Computed values

DFT (PBEsol) predicts that tetragonal intermetallic Co6CuRuAl4 (space group I4mm, no. 107) has a volume of 12 Å³ per atom.
RPA@r2SCAN predicts that rhombohedral intermetallic Ti2V3Mn (space group R-3m, no. 166) has a formation energy of -0.1 eV per atom.
In experiments on SrFeO3 (Pm-3m), the saturation moment per atom is 0.7 μB (in a saturating field, 4 K, pulsed-field magnetization along [111]). r2SCAN+rVV10 gives cubic perovskite strontium ferrate(IV) a magnetic moment of 0.8 μB per atom.
DFT (PBEsol) gives tetragonal rubidium potassium copper selenide RbK2CuSe2 (space group I4/mmm, no. 139) a volume of 37 Å³ per atom.
r2SCAN meta-GGA predicts that tetragonal magnesium silver tin selenide MgAg2SnSe4 (space group I-42m, no. 121) (ε_biax = +1% in the (100) plane) has an energy relative to the unstrained cell of 0.612 meV/atom and a mean in-plane stress, positive in tension of 0.358 GPa.
r2SCAN meta-GGA predicts that cubic intermetallic Ca4Fe (space group Pm-3m, no. 221) (same cell size and shape as Ca4Pt) has a theoretical band gap of 0.0 eV.
DD-RSH-CAM gives In2SSe2 (space group Imm2) a theoretical band gap of 2.0 eV.
SevenNet-l3i5 (machine-learned potential) predicts that RbCd2BO3Br2 (space group R32) has a volume of 29 Å³ per atom.
SOGGA gives orthorhombic La2Au4ZnGaIn2 (space group C222, no. 21) a formation energy of -0.6 eV per atom.
DFT-LDA predicts that MgHg2Zn2Te5 (space group R3m) (remark: doubtful: it includes the strain energy of another functional's geometry) has a formation energy of -0.3 eV per atom.
DFT (PBEsol) predicts that HfSi2GeO8 (space group Cmmm) has a bulk modulus of 253 GPa.
DFT (PBEsol) predicts that tetragonal calcium lanthanum indium sulfide CaLa2InS (space group P4/mmm, no. 123) has a lattice constant a of 5.468 Å, a lattice constant c of 5.212 Å, a density of 4.953 g/cm³ and a mean distance to the nearest neighbour of 2.891 Å.